DFT results

| crystal | symmetry | system | measured | method | remark | result |
|---|---|---|---|---|---|---|
| AlZnScO4 | R3m, rhombohedral | - | - | DFT (PBEsol) | - | lattice constant a 3.218 Å; lattice constant c 25.27 Å; density 4.425 g/cm³; mean distance to the nearest neighbour 1.926 Å; shortest distance from Zn to its first shell of neighbours 1.949 Å; longest distance from Zn to its first shell of neighbours 1.978 Å |
| ordered Cs0.2K0.8 | C2/m, monoclinic | - | - | PET-OMAD-S (machine-learned potential) | - | formation energy 0.0 eV/atom |
| Al6S7 | P21/m | at 6 GPa | - | DFT (PBEsol) | - | lattice constant a 8.117 Å; lattice constant b 3.472 Å; lattice constant c 15.36 Å; density 3.024 g/cm³; mean distance to the nearest neighbour 2.358 Å; mean distance from the Al site to its first shell of neighbours 2.501 Å |
| WSeTe | P-3m1, trigonal | - | - | SevenNet-0+D3(BJ) (machine-learned potential) | without LO-TO splitting | highest zone-center phonon frequency 240 cm-1 |
| elpasolite caesium lithium yttrium chloride | Fm-3m, cubic | at 1.5 GPa | Cs2LiYCl6 (Fm-3m) at ambient pressure: density = 3.31 g/cm³; Cs2LiYCl6 (elpasolite (cubic K2NaAlF6 type), Fm-3m) at ambient pressure: a = 10.479 Å (powder X-ray diffraction) | DFT (PBE) | - | lattice constant a 10.39 Å; density 3.400 g/cm³; mean distance to the nearest neighbour 2.797 Å |
| MoSe2 (molybdenum(IV) selenide) | - | two-dimensional crystal | - | DFT (PBEsol) | - | lattice constant a 3.267 Å; mean distance to the nearest neighbour 2.515 Å; height between the outermost atoms 3.329 Å; shortest distance from Se to its first shell of neighbours 2.515 Å; longest distance from Se to its first shell of neighbours 2.515 Å |
| α-germanium(II) telluride | - | - | bulk modulus = 38.7 GPa (rhombohedral, ceramic, 300 K, derived from ultrasonic sound velocities) | MACE-MPA-0 (machine-learned potential) | - | bulk modulus 31 GPa |
| ZnCoOS | P3m1, trigonal | (0001)-plane biaxial strain: +2.4% | - | LDA+U | - | net magnetic moment 0.8 μB/atom |
| ZnCd6SeTe6 | Cm, monoclinic | - | - | Stillinger-Weber (force field) | - | bulk modulus 45 GPa |
| LiAgCl2 | R-3m | - | - | r²SCAN+rVV10 | - | mean electron effective mass 0.41 m_e |
| Pb2SnSr | P4/mmm, tetragonal | at 0.5 GPa | - | r²SCAN+D3(BJ) | doubtful | density of states within about 0.2 eV of the Fermi level 0.379 states/eV per atom; mean Fermi velocity 4.975 10⁵ m/s |
| Zr3NbSe8 | Pmm2 | - | - | GFN1-xTB (tight binding) | doubtful: it relaxed to a cell whose proportions differ from the given one's by over 8% | volume 24 Å³/atom |